At the r²SCAN level, Ge4 Ni3 Pt1 (space group Pm) (remark: doubtful: it includes the strain energy of another functional's geometry) shows a formation energy of -0.31 eV/atom.
According to GGA-PBEsol, Al1 B3 N3 P1 (space group Cm) (+2% biaxial strain parallel to (001)) has a longest distance from N to its first shell of neighbours of 1.600 Å and a strain normal to the (001) plane of -0.834 %.
According to GGA-PBEsol, Ge1 O8 Si2 Sn1 (space group Pm) (+2% biaxial strain parallel to (001)) has a lattice constant a of 4.450 Å, a lattice constant b of 2.928 Å, a lattice constant c of 8.708 Å, a density of 5.497 g/cm³, a mean distance to the nearest neighbour of 1.840 Å and a shortest distance from O to its first shell of neighbours of 1.775 Å.
According to HSE06@PBE, Ba2ZnSb2 (space group Ibam) has a calculated smallest direct gap of 0.952 eV.
According to GGA-PBE, LiMg2Pt (space group Fm-3m) (-0.5% biaxial strain in the (001) plane) has a volume of 16.7 Å³/atom.
At the rev-vdW-DF2 level, Mo2 O6 W1 (space group P3m1) shows a density of 7.612 g/cm³, a mean distance to the nearest neighbour of 2.041 Å, a lattice constant a of 2.823 Å, a lattice constant c of 14.92 Å and a mean distance from the O site to its 3 nearest neighbours of 2.041 Å.
According to HSE06@PBE, Ca1 Se2 (space group I4/mmm) (uniaxial strain ε = +1% along [001]) has a calculated band gap of 0.89 eV.
According to GGA-PBE, Ni4 Si1 Tb1 (space group Cmmm) (+1% biaxial strain parallel to (001)) has a density of states within about 0.2 eV of the Fermi level of 1.412 states/eV per atom, a spin polarisation near the Fermi level of -57.04 %, a largest spin moment on one atom of 5.787 μB, an energy relative to the unstrained cell of 2.104 meV/atom and a mean in-plane stress, positive in tension of 2.352 GPa.
At the PBEsol+D3(BJ) level, Al1 Ga1 N2 (space group Cm) (uniaxial strain ε = +1% along [010]) shows a hole mass (harmonic mean over directions) of 0.594 m_e.
According to WC, AlTaO4 (space group Cmmm) (+5.4% shear strain between [100] and [001]) has a lowest optical phonon at the zone centre (negative if imaginary) of 97.15 cm⁻¹.
According to PET-MAD-S 1.6 (machine-learned potential), Al1 As1 Ga1 N1 (space group P3m1) (under biaxial strain of -2.4% in the (0001) plane, other dimensions fixed) has an energy relative to the unstrained cell of 13.16 meV/atom and a mean in-plane stress, positive in tension of -5.584 GPa.
At the GGA-PBEsol level, Fe2 Mn1 Ni9 (space group P4/mmm) shows a magnetic moment of 1.18 μB/atom.
At the r²SCAN level, Hf1 Nb1 S8 Zr2 (space group C222) (remark: doubtful) shows a density of states within about 0.4 eV of the Fermi level of 0.323 states/eV per atom.
At the PBE+D3(BJ) level, Mo2 Se5 Te3 W2 (space group P3m1) (remark: doubtful: the gap is so narrow that the bands may be inverted) shows an electron effective mass of 0.78 m_e.
At the non-SCC DFTB (tight binding) level, fluorite-type silica shows an energy relative to the P6222 structure of 1592 meV/atom.
At the PET-OMat-S (machine-learned potential) level, Au1 Ge1 Pd2 (space group Fm-3m) shows an elastic constant C11 of 137.4 GPa, an elastic constant C12 of 136.9 GPa and an elastic constant C44 of -0.78 GPa.
At the HSE level, half-Heusler yttrium palladium bismuthide shows a calculated smallest direct gap of 0.549 eV. Experiment gives it a band gap of 0.1 eV (4.6 K, scanning tunnelling spectroscopy).
At the GGA-PBEsol level, a two-dimensional crystal of Hf1 S2 Se2 V1 shows a density of states within about 0.2 eV of the Fermi level of 0.509 states/eV per atom, a spin polarisation near the Fermi level of 81.84 % and a largest spin moment on one atom of 1.094 μB.
According to MACE-MPA-0 (machine-learned potential), Al1 B2 In1 N4 (space group P-4m2) has a lowest optical phonon at the zone centre (negative if imaginary) of 130.3 cm⁻¹.
At the r²SCAN level, TiNiSi4 (space group R-3m) (-0.5% uniaxial strain along [11-20]) shows a density of states within about 0.2 eV of the Fermi level of 0.312 states/eV per atom.
According to PET-OMAD-S (machine-learned potential), Cu3 Ni2 (space group C2/m) (-1.5% biaxial strain parallel to (001)) has a volume of 10.7 Å³/atom.
According to PBEsol+D3, C1 Ge2 Si2 Sn1 (space group Imm2) (remark: doubtful: the k-mesh, or the interpolation on it, may be too coarse) has a density of states within about 0.2 eV of the Fermi level of 0.237 states/eV per atom.
According to PET-OMat-S (machine-learned potential), Cl1 N1 Pt2 (space group P-4m2) (under biaxial strain of +1.6% in the (001) plane, other dimensions fixed) has a lowest optical phonon at the zone centre (negative if imaginary) of 97.95 cm⁻¹.
At the DFT-LDA level, W2SnS6 (space group P3m1) shows a density of states within about 0.2 eV of the Fermi level of 0.155 states/eV per atom.